Crystal	Space group	System	Functional	Remark	Result	measured
indium gallium arsenide In5Ga3As8	R3	-	r2SCAN0	doubtful: the k-mesh, or the interpolation on it, may be too coarse	calculated width of the largest electronic gap close to EF 0.906 eV; calculated HOMO-LUMO gap 0.906 eV	-
K2SrNiN6O12	Fm-3	neutral N vacancy, 44-atom cell	HSE06 hybrid DFT	doubtful: the run may have ended in a false, metastable or unconverged electronic or spin state	calculated width of the largest electronic gap close to EF 2.834 eV; calculated HOMO-LUMO gap 2.834 eV; M_tot per cell 3 μB	-
lithium lanthanum ruthenium oxide LiLa2RuO6	C2/m	Co_Ru, 1 out of 4	r2SCAN meta-GGA	not the ground state; doubtful: the moment doesn't fit the electron count, so bands are partly filled on this k-mesh	calculated width of the largest electronic gap close to EF 0.581 eV; calculated HOMO-LUMO gap 0.000 eV	-
CuSiO3	Pmma	-	DSH	not the ground state; doubtful	calculated width of the largest electronic gap close to EF 6.437 eV	CuSiO3 (dehydrated dioptase, R-3): band gap = 3.52 eV (powder, 300 K, UV-VIS reflectance)